Calculated properties

According to PBE+D3(BJ), CaMg2Bi2 [P-3m1] (+1% biaxial strain in the (0001) plane, other dimensions held) has a calculated lowest direct band-gap energy E_dir of 0.485 eV.

When BiScO3 (C2) at ambient pressure is measured, the volume is 13.73 Å³/atom (diffraction). According to SevenNet-0 (machine-learned potential), BiScO3 [R3m] (at 5 GPa) has a volume of 14 Å³/atom.

Measurements on Mn2Sb (P4/nmm) find a saturation moment per atom of 0.553 μB (polycrystal, SQUID magnetometry). At the DFT-r2SCAN level, Mn2Sb [P4/nmm] (spins alternating (110) planes) shows a net spin moment of 0.4 μB per atom.

According to DFT (LDA), SnGe [F-43m] has a unit-cell parameter a of 6.057 Å, a ρ of 5.718 g/cm3, an avg. NN distance r_NN of 2.623 Å and a minimum nearest-neighbour distance for Sn of 2.623 Å.

According to DFT-PBEsol, SbFeO3 [P4mm] (remark: not the ground state) has a maximum atom-resolved spin moment of 3.817 μ_B.

At the DFT-r2SCAN level, VW2MoSi8 [P2/m] (+1% biaxial strain in the (010) plane) shows a longest V bond length in the first coordination shell of 2.615 Å and a strain along the (010) plane normal of -0.305 %.

At the revPBE level, FeCoSi4 [Fd-3m] (remark: doubtful: it includes the strain energy of another functional's geometry) shows a heat of formation of -0.3 eV atom⁻¹.

At the DFT-r2SCAN level, AuTlO2 [P6_3/mmc] shows a calculated bandgap energy of 0.0 eV.

According to SevenNet-0 (machine-learned potential), InGa2AlSb4 [R3m] (+3% uniaxial strain along [0001]) has a volume of 32 Å³/atom.

As measured, unstrained GaP (F-43m) has a volume of 20.24 Å³/atom (diffraction). At the GFN1-xTB (tight binding) level, GaP [R-3m] (-1.5% biaxial strain in the (0001) plane) shows a volume of 23 Å³/atom.

At the DFT (LDA) level, InAl2As3 [P3m1] (remark: doubtful) shows a DOS within ~0.2 eV of E_F of 0.372 states/eV per atom.

At the DFT-PBE level, Ti2Nb3C2N3 [Amm2] shows a DOS within ~0.2 eV of E_F of 0.599 states/eV per atom, an electron spin polarization in an energy window around E_F of 7.51 % and a maximum atom-resolved spin moment of 0.133 μ_B.

According to DFT (LDA), InGaAl2P4 [Cm] (-4.5% biaxial strain in the (001) plane) has a calculated lowest direct band-gap energy E_dir of 1.213 eV.

At the DFT-PBEsol level, W3Mo3Co7 [R3m] (+3% uniaxial strain along [0001], other dimensions held) shows an avg. NN distance r_NN of 2.486 Å, a minimum first-shell distance around Mo of 2.676 Å and a longest Mo bond length in the first coordination shell of 3.022 Å.

When V3Pb (Pm-3n) is measured, a = 4.937 Å (diffraction). According to DFT-PBE, A15 V3Pb has a unit-cell parameter a of 5.020 Å, a ρ of 9.450 g/cm3, an avg. NN distance r_NN of 2.584 Å, a minimum first-shell distance around V of 2.510 Å and a longest V bond length in the first coordination shell of 3.074 Å.

At the DFT-PBEsol level, LaYIn2O6 [P3m1] (at 3 GPa) shows a volume of 13 Å³/atom.

According to PBE+U, Gd2RhAs3 [Pnma] has a unit-cell parameter a of 7.489 Å, a cell length b of 4.180 Å and a c-axis lattice parameter of 17.28 Å.

According to DFT-PBE, Fe7Co4Ni3 [P4/mmm] (+1% uniaxial strain along [001]) has a unit-cell parameter a of 2.684 Å, a c-axis lattice parameter of 22.38 Å, a ρ of 8.269 g/cm3, an avg. NN distance r_NN of 2.473 Å, a minimum first-shell distance around Co of 2.435 Å and a longest Co bond length in the first coordination shell of 3.106 Å.

As measured, unstrained Li2O (antifluorite, Fm-3m) has a highest zone-centre phonon of 520 cm⁻¹ (powder, Raman spectroscopy). According to WC, Li2O [Fm-3m] (+1.2% biaxial strain in the (110) plane) (remark: without LO-TO splitting) has a highest Γ-point phonon frequency of 526 cm-1.

According to PET-OMat-S (machine-learned potential), In2GaAs3 [Imm2] (+6.75% shear strain between [001] and [100]) has a lowest optical phonon frequency at Γ (imaginary shown as negative) of 52.47 cm-1.

According to DFT-PBE, a nanosheet of Hf3S4Se2 (-1% uniaxial strain in its plane, at right angles to a shortest lattice vector) (remark: doubtful) has an electron effective mass of 0.40 m_e.

According to PET-OMat-S (machine-learned potential), sinoite (Si2N2O) (-3% biaxial strain in the (010) plane) has a ΔE vs. the undeformed cell of 22.10 meV per atom and a mean in-plane stress σ_∥ (positive = tensile) of -9.624 GPa.

According to PBE+U, BaCr7O12 [Im-3] has a maximum atom-resolved spin moment of 3.050 μ_B.

According to AM05, Ge3Si [P-3m1] has a volume of 22 Å³/atom.